First-principles data

A sheet of SnPt2S2Se4 was studied in DFT (r2SCAN), where its formation energy equals -0.47 eV/atom.

Fe$_{2}$CoAg in #47 was studied in DFT-PBEsol (remark: doubtful: it includes the strain energy of another functional's geometry), where its formation energy equals 0.28 eV/atom.

Within PET-MAD-S 1.6 (machine-learned potential), WMoSe4 in Pmma (remark: doubtful: it includes the strain energy of another functional's geometry) is found to have a formation energy of -0.68 eV/atom.

Ga$_{4}$GeS$_{8}$ in #12 was studied in DFT (r2SCAN) (remark: doubtful: it includes the strain energy of another functional's geometry), where its formation energy equals -0.58 eV/atom.

Within PET-OMAD-S (machine-learned potential), ordered Cs$_{0.5}$Rb$_{0.5}$Cl in #164 is found to have a formation energy of -1.96 eV/atom.

ordered Ga$_{0.8}$Al$_{0.2}$As$_{0.8}$Sb$_{0.2}$ in #8 was studied in DFT-PBE (remark: doubtful: it includes the strain energy of another functional's geometry), where its formation energy equals -0.31 eV/atom.

B20 FeSi was studied in DFT-PBEsol (remark: doubtful: it includes the strain energy of another functional's geometry), where its formation energy equals -0.64 eV/atom. In experiments on FeSi (P213), the formation enthalpy is -80.3 kJ/mol, or -0.416 eV/atom (298 K).

Within LAK, Ge2COS in Cc (remark: doubtful: it includes the strain energy of another functional's geometry) is found to have a formation energy of -0.25 eV/atom.

ordered PbS$_{0.6}$Se$_{0.4}$ in #166 was studied in DFT (LDA) (remark: doubtful: it includes the strain energy of another functional's geometry), where its formation energy equals -0.56 eV/atom.

Within TPSS, ordered Hf$_{0.25}$Zr$_{0.5}$Ti$_{0.25}$N in #123 (remark: doubtful: it includes the strain energy of another functional's geometry) is found to have a formation energy of -1.81 eV/atom.

La$_{4}$ScIn$_{3}$O$_{12}$ in #2 was studied in MACE-MPA-0+D3(BJ) (machine-learned potential), where its formation energy equals -3.02 eV/atom.

Within DFT (r2SCAN), Pt$_{2}$Si in #139 (remark: doubtful: it includes the strain energy of another functional's geometry) is found to have a formation energy of -0.74 eV/atom. Experimentally, it has a formation enthalpy of -190 kJ/mol (298.15 K, calorimetry).

Within DFT-PBE, TiSiO$_{4}$ in #12 (remark: doubtful: it includes the strain energy of another functional's geometry) is found to have a formation energy of -2.68 eV/atom.

Within DFT (r2SCAN), MgHgTe2 in R3m is found to have a formation energy of -0.62 eV/atom.

sapphire (Al$_{2}$O$_{3}$) was studied in DFT (LDA), where its formation energy equals -3.51 eV/atom. Measurements on it find a formation enthalpy of -1675.7 kJ/mol (corundum, single crystal, 298.15 K, combustion calorimetry).

Within PET-MAD-S 1.6 (machine-learned potential), AuCuSn$_{8}$ in #21 is found to have a formation energy of 0.09 eV/atom.

TiSn$_{3}$S$_{4}$Te$_{3}$Se in #8 was studied in DFT (r2SCAN), where its formation energy equals -0.52 eV/atom.

A sheet of WMoS2Se2 in Pm (1 layer) was studied in SevenNet-l3i5+D3(BJ) (machine-learned potential), where its formation energy equals -0.70 eV/atom.

ordered InSbSe$_{1.5}$Te$_{1.5}$ in #44 was studied in DFT-PBEsol, where its formation energy equals -0.18 eV/atom.

Within DFT-PBE, MnCo$_{2}$ZnF$_{8}$ in #6 is found to have a formation energy of -1.98 eV/atom.

Within SevenNet-0+D3(BJ) (machine-learned potential), ordered ScGa$_{0.5}$Al$_{0.5}$O$_{3}$ in #146 is found to have a formation energy of -3.07 eV/atom.

PtAl$_{4}$ in #87 was studied in DFT-PBE (remark: doubtful: it includes the strain energy of another functional's geometry), where its formation energy equals -0.38 eV/atom.

WRu3O8 in P2/m was studied in DFT-PBE, where its formation energy equals -1.29 eV/atom.

ordered Ga$_{0.5}$Al$_{0.5}$Sb in #160 was studied in PBE+D3(BJ), where its formation energy equals -0.11 eV/atom.

PtPdSi2 in Pmn21 was studied in DFT-PBEsol, where its formation energy equals -0.69 eV/atom.

Within optB88-vdW, WMoTe4 in P-6m2 is found to have a formation energy of -0.07 eV/atom.

Na$_{4}$TiSnO$_{6}$ in #5 was studied in WC (remark: doubtful: it includes the strain energy of another functional's geometry), where its formation energy equals -2.14 eV/atom.

ordered SnPtS$_{1.5}$Se$_{2.5}$ in #6 was studied in rVV10, where its formation energy equals -0.40 eV/atom.

Within PBE+D3, ordered Sn$_{0.75}$Si$_{0.25}$O$_{2}$ in #3 (remark: doubtful: it includes the strain energy of another functional's geometry) is found to have a formation energy of -1.71 eV/atom.

Within DFT (r2SCAN), SnSi2 in Cm is found to have a formation energy of 0.15 eV/atom.

Within PET-OMat-S (machine-learned potential), ordered Sc$_{0.8}$In$_{0.2}$N in #12 is found to have a formation energy of -1.51 eV/atom.

Within optB88-vdW, HfZrMo4 in F-43m (remark: doubtful: it includes the strain energy of another functional's geometry) is found to have a formation energy of -0.16 eV/atom.